DFT results

According to PBEsol, Ge7C (P-43m) has a volume of 19.8 Å³/atom.
According to r2SCAN, PdCu5Sn2 (Pm) (-1% uniaxial strain along [100]) has a density of states within about 0.2 eV of the Fermi level of 0.297 states/eV per atom, an energy relative to the unstrained cell of 0.542 meV/atom and a uniaxial stress, positive in tension of -1.256 GPa.
According to AM05, CuPt-ordered In2PAs (R3m) (+1% uniaxial strain along [0001], other dimensions held) has a theoretical band gap of 0.00 eV.
According to PBEsol, PbCdSnH2 (P3m1) has a density of 7.845 g/cm³, a mean distance to the nearest neighbour of 2.010 Å, a lattice constant a of 4.781 Å, a lattice constant c of 4.709 Å and a mean distance from the Pb site to its 6 nearest neighbours of 2.792 Å.
At the PBEsol level, Pb2MgBr6 (P-3m1) shows a hole mass (harmonic mean over directions) of 1.599 m_e.
At the optB88-vdW level, Pt2NBr (P-4m2) shows a shear modulus (Hill average) of 27.21 GPa, a Young's modulus (Hill average) of 75.62 GPa, an elastic constant C11 of 168.7 GPa, an elastic constant C12 of 54.52 GPa, an elastic constant C13 of 98.80 GPa and an elastic constant C33 of 223.3 GPa.
At the PBEsol level, ZrRuN2 (R-3m) (sheared by +1.2% between the [0001] and [1-100] axes) shows a lowest optical phonon at the zone centre (negative if imaginary) of 127.7 cm⁻¹.
At the rSCAN level, thallium monoselenide (TlSe) (P63/mmc) (under biaxial strain of +1% in the (0001) plane) (remark: doubtful) shows an energy relative to the unstrained cell of 1.032 meV/atom.
According to PBEsol, Pt4S3Se3Te2 (Pm) has a volume of 20.5 Å³/atom.
At the PW91 level, iron palladium (FePd) (R-3m) shows a density of states within about 0.2 eV of the Fermi level of 0.928 states/eV per atom, a mean Fermi velocity of 3.678 10⁵ m/s, a spin polarisation near the Fermi level of -70.31 % and a largest spin moment on one atom of 2.996 μB. Experiment gives FePd (P4/mmm) an ordered moment of 3.01 μB (powder, for Fe, neutron diffraction at room temperature).
At the PBE+D3(BJ) level, ordered AlP0.5As0.5 (Pmn21) shows a volume of 21.5 Å³/atom.
According to PET-MAD-S 1.6 (machine-learned potential), Cs2Pb2Cl3Br3 (P-4m2) has a volume of 39.3 Å³/atom.
At the PBEsol level, ordered Sn0.125Ge0.75Si0.125 (Cm) shows a volume of 23.9 Å³/atom.
According to PBEsol, ordered Ca0.5Sr0.5O2 (I422) has a mean electron effective mass of 0.74 m_e.
At the PBEsol level, Ni2MnGa (Fm-3m) shows a density of states within about 0.2 eV of the Fermi level of 0.692 states/eV per atom, a mean Fermi velocity of 4.182 10⁵ m/s, a spin polarisation near the Fermi level of -31.88 % and a largest spin moment on one atom of 3.262 μB. In the lab, Ni2MnGa (Fm-3m) shows an ordered moment of 3.84 μB (L2_1 austenite, for Mn, neutron diffraction).
According to HSE06, cubic germanium telluride (Fm-3m) has a theoretical smallest direct gap of 0.580 eV.
At the r2SCAN+rVV10 level, antimony telluride (Sb2Te3) (R-3m) shows a volume of 33.0 Å³/atom. As measured, Sb2Te3 (R-3m) has a volume of 31.97 Å³/atom (302 K, diffraction).
At the PBE level, Pd3HgCd3Sn (Pm) (+2% biaxial strain in the (100) plane, other dimensions held) (remark: doubtful) shows an energy relative to the unstrained cell of 8.014 meV/atom.
At the PBE level, ordered Zr0.25Ti0.75O2 (P1) (under biaxial strain of +0.5% in the (001) plane) shows an energy relative to the unstrained cell of 0.321 meV/atom and a mean in-plane stress, positive in tension of 1.015 GPa.
According to r2SCAN+rVV10, V3S4 (C2/m) (spins alternating (010) planes) has a net magnetic moment of 0.00 μB/atom.
At the r2SCAN+D3(BJ) level, MgHgBi (F-43m) shows a volume of 27.8 Å³/atom.
According to LDA, BaMgC2O6 (R-3m) (started as R-3m) has a volume of 11.5 Å³/atom. In experiments on it, the volume is 12.21 Å³/atom (diffraction).
According to LDA, lithium tetrabromogallate (LiGaBr4) (Cmmm) has a formation energy of -1.27 eV/atom.
At the PBE level, CoNi3Si8 (Cmmm) (uniaxially strained by -1.5% along [001]) shows a volume of 13.1 Å³/atom.